With Tersoff (force field), we obtain for beta-tridymite SiO2 [P63/mmc] (-2% [1-100] uniaxial strain) a V/N of 18.1 Å3/atom. As measured, unstrained SiO2 (P63/mmc) has a volume of 15.23 Å³/atom (diffraction).
Calculations on Rh2O3(II)-type In2O3 with DFT (r2SCAN) yield an energy difference ΔE with respect to the Ia-3 phase of 38.93 meV per atom.
Calculations on tetragonal ordered Mg0.6Zn0.4S [I4/mmm] with SevenNet-l3i5 (machine-learned potential) yield an E_f of -1.05 eV per atom.
Calculations on rhombohedral AlBiFe2O6 [R3] with hybrid DFT (HSE06) yield a calculated smallest valence-to-conduction band gap at the same k-point of 2.672 eV and a largest atomic spin magnetic moment of 4.131 Bohr magnetons.